First-principles data

Crystal; Space group; Case; Theory; Volume [Å³/atom]; measured
ScInAl2N4; P4/mmm; -; PET-OMat-S+D3(BJ) (machine-learned potential); 10; -
Cu4AlVO8; P2/m; -; RPBE; 11; -
Ca2ZnN2; I4/mmm; -; DFT (PBEsol); 16; volume 16.26 Å³/atom (diffraction)
Cs2AgTaS4; Fddd; -; DFT (PBE); 34; volume 32.40 Å³/atom (diffraction)
MoSeTe; R3m; -1.2% biaxial strain in the (0001) plane; PET-OMat-S+D3(BJ) (machine-learned potential); 21; -
Mg3ZnO4; Cmmm; uniaxially strained by +0.5% along [100]; DFT (PBE); 10; -
Ta2WMo2; Fmmm; +1.5% biaxial strain in the (001) plane; PET-OMat-S (machine-learned potential); 17; -
Zn2GaSc3O8; Cm; -; SevenNet-l3i5 (machine-learned potential); 12; -
Ta3Hf2ZrSb2; Pm; -; DFT (PBE); 20; -
4H-zinc sulphide; P63mc; (0001)-plane biaxial strain: +1.6%; DFT (PBE); 21; unstrained ZnS (4-layer polytype, P63mc): volume 19.81 Å³/atom (diffraction)
CdPbS2; R3m; -; DFT (PBE); 31; -
ThCr2Si2; I4/mmm; (001)-plane biaxial strain: +2%; PET-OMat-S (machine-learned potential); 18; -
NbWS4; Cm; uniaxially strained by -4.5% along [010]; optB88-vdW; 18; -
Al2NP; P3m1; (11-20)-plane biaxial strain: +2%; DFT (PBE); 16; -
In2Ga2P3As; R3m; -; PET-OMat-S (machine-learned potential); 24; -
alpha-CsPbI3; Pm-3m; -; DFT (PBEsol); 49; CsPbI3 (Pnma): volume 47.46 Å³/atom (295 K, diffraction)